According to BEEF-vdW, UPTe (P4/nmm, no. 129) (remark: doubtful) has a V/N of 24.5 A^3/atom. As measured, UPTe (I4/mmm) has a volume of 23.85 Å³/atom (diffraction).